* Ni3In5Sn3Sb (Amm2, orthorhombic): PET-OMat-S (machine-learned potential) volume 23.0 Å³ per atom
* Al4PAs3 (Cm): GFN1-xTB (tight binding) volume 21.5 Å³ per atom
* Ag5Cr2Ni5O12 (C2, monoclinic): r²SCAN magnetic moment 0.28 μB per atom
* IrNi2Cu (Cmcm): optB88-vdW density of states within about 0.4 eV of the Fermi level 1.371 states/eV per atom, spin polarisation near the Fermi level -5.29 %, largest spin moment on one atom 0.180 μB
* germanium(II) selenide (Fm-3m, cubic), at the lattice parameters of SnSe: PBEsol Poisson's ratio (Hill average) 0.082, longitudinal speed of sound in a polycrystal 3.712 km/s, transverse speed of sound in a polycrystal 2.504 km/s, elastic Debye temperature 273.7 K
* Li2LaPb (Fm-3m, cubic): PBE density of states within about 0.2 eV of the Fermi level 0.410 states/eV per atom, mean Fermi velocity 5.668 10⁵ m/s, shear modulus (Hill average) 24.67 GPa, Young's modulus (Hill average) 61.37 GPa, elastic constant C11 77.45 GPa, elastic constant C12 21.11 GPa
* tellurium-I, uniaxial [1-100] strain of +1.6%: PBEsol+D3 lowest optical phonon at the zone centre (negative if imaginary) 80.31 cm⁻¹
* Fe3Ge (Pm-3m, cubic): PBEsol volume 11.5 Å³ per atom; vs experiment: Fe3Ge (P63/mmc): volume = 12.21 Å³/atom (diffraction)
* BaSrHfTiO6 (Pmmm, orthorhombic), (100) biaxial strain, ε = +2%: r²SCAN energy relative to the unstrained cell 12.04 meV/atom, mean in-plane stress, positive in tension 6.961 GPa
* As2SiMoO8 (Pm, monoclinic): rev-vdW-DF2 formation energy -1.80 eV per atom
* GeBi4Te7 (P-3m1, trigonal), under 4 GPa: r²SCAN calculated smallest direct gap 0.320 eV; vs experiment: GeBi4Te7 (P-3m1) at ambient pressure: band gap = 0.22 eV (0 K)
* TiWO5 (I4mm, tetragonal): PET-OMAD-S (machine-learned potential) lowest optical phonon at the zone centre (negative if imaginary) -180.6 cm⁻¹
* Sr2HfMnO6 (P4/mmm), -2% uniaxial strain along [001]: PET-OMat-S (machine-learned potential) (remark: not the ground state) energy relative to the unstrained cell 4.955 meV/atom, uniaxial stress, positive in tension -6.261 GPa
* W2Ti2SeSTe6 (Pm, monoclinic), (001) biaxial strain, ε = +1.5%: PBEsol density of states within about 0.4 eV of the Fermi level 0.437 states/eV per atom
* Na2NCl (P-6m2): PBE calculated band gap 0.00 eV
* W3MoSe8 (P-6m2, hexagonal), (0001) biaxial strain, ε = -2%: HSE06@PBE calculated smallest direct gap 2.180 eV
* Sr2OCl2 (Cmmm, orthorhombic), under 1.5 GPa: revPBE volume 24.1 Å³ per atom
* Li2FeO3 (Cmc21), +2% biaxial strain in the (100) plane: PBEsol magnetic moment 0.00 μB per atom
* SbAgSn2Al2 (P-6m2, hexagonal), under 1.5 GPa: PBE+D3 volume 22.1 Å³ per atom
* FeNbS4 (P-6m2, hexagonal): PBE+D3(BJ) volume 17.2 Å³ per atom
* calcium disulphide (I4/mmm, tetragonal): PBE volume 26.6 Å³ per atom
* ScPb2SbO6 (P4/mmm, tetragonal): PBEsol electron effective mass 0.29 electron masses
* BP (P-6m2), started as WC type: r2SCAN+rVV10 formation energy 0.95 eV per atom; vs experiment: BP (phase not stated): formation enthalpy = -27.6 kcal/mol (298 K, crystalline, fluorine bomb calorimetry)
* Li2HCl (R-3m, rhombohedral): GW (G0W0 from PBEsol) calculated smallest direct gap 6.095 eV